WC run on La₂CdGe (Amm2, no. 38) finished: density of states within about 0.2 eV of the Fermi energy = 1.129 states/eV per atom, mean magnitude of the group velocity on the Fermi surface = 1.992 10⁵ m/s
PBE run on Ta₃TiC₄ (Pmmm, no. 47), uniaxially strained by -1.5% along [010] (remark: doubtful: the k-mesh, or the interpolation on it, may be too coarse) finished: density of states within about 0.2 eV of the Fermi energy = 0.331 states/eV per atom
PBE+rVV10L run on W3Pt (Cmmm), at 4.5 GPa finished: density of states within about 0.2 eV of the Fermi energy = 0.538 states/eV per atom, mean magnitude of the group velocity on the Fermi surface = 5.637 10⁵ m/s
PBEsol run on α-Ti, +1.6% equibiaxial strain in (0001) finished: density of states within about 0.2 eV of the Fermi energy = 1.079 states/eV per atom, mean magnitude of the group velocity on the Fermi surface = 2.707 10⁵ m/s, E_strain = 3.907 meV per atom, half-trace of the in-plane stress tensor (compression negative) = 3.105 GPa
PBEsol run on purple plague (AuAl₂) finished: density of states within about 0.2 eV of the Fermi energy = 0.301 states/eV per atom, mean magnitude of the group velocity on the Fermi surface = 10.96 10⁵ m/s, melting temperature Tm = 1210 K; vs lab value: melting point 1060 °C, or 1333 K (CaF2 type)
PBEsol run on MoRe3 (P63/mmc) finished: density of states within about 0.2 eV of the Fermi energy = 1.040 states/eV per atom, energy difference ΔE with respect to the Pmm2 phase = -1.82 meV per atom
PBEsol run on RuOS (Cmmm, no. 65) finished: density of states within about 0.2 eV of the Fermi energy = 0.618 states/eV per atom
LDA run on TiCo (R3̄m, no. 166) finished: density of states within about 0.2 eV of the Fermi energy = 0.958 states/eV per atom, mean magnitude of the group velocity on the Fermi surface = 3.995 10⁵ m/s, energy difference ΔE with respect to the P6̄m2 phase = -52.20 meV per atom
PBE run on GePbCSn (P3m1, no. 156) finished: density of states within about 0.2 eV of the Fermi energy = 0.449 states/eV per atom, mean magnitude of the group velocity on the Fermi surface = 7.305 10⁵ m/s
PBEsol run on epsilon-TiH2 (I4/mmm), +1.6% biaxial strain in the (001) plane finished: density of states within about 0.2 eV of the Fermi energy = 0.294 states/eV per atom, mean magnitude of the group velocity on the Fermi surface = 3.024 10⁵ m/s, E_strain = 1.725 meV per atom, half-trace of the in-plane stress tensor (compression negative) = 3.082 GPa
LDA run on Ti₆InSb (P6̄m2, no. 187), at a pressure of 7.5 GPa finished: density of states within about 0.2 eV of the Fermi energy = 1.055 states/eV per atom
LDA run on TaNbCo₆ (P4/mmm, no. 123), +1.6% equibiaxial strain in (001) finished: density of states within about 0.2 eV of the Fermi energy = 1.112 states/eV per atom
LDA run on PbGe (I4̄m2, no. 119), keeping the PbSn lattice finished: density of states within about 0.2 eV of the Fermi energy = 0.695 states/eV per atom, mean magnitude of the group velocity on the Fermi surface = 9.803 10⁵ m/s
LDA run on KTi₂CP (P4mm, no. 99) finished: density of states within about 0.2 eV of the Fermi energy = 0.317 states/eV per atom
r2SCAN run on InMnO3 (P63/mmc), spins alternating (0001) planes finished: density of states within about 0.2 eV of the Fermi energy = 0.108 states/eV per atom, highest spin moment of any atom = 3.262 μ_B; vs lab value: InMnO3 (P63cm): ordered moment 3.25 μB (for Mn, at 1.5 K, by neutron diffraction, on a powder)
PBE run on Ni4Si3Ge (Pm), -1.2% biaxial strain in the (010) plane finished: density of states within about 0.2 eV of the Fermi energy = 0.280 states/eV per atom, half-trace of the in-plane stress tensor (compression negative) = -1.733 GPa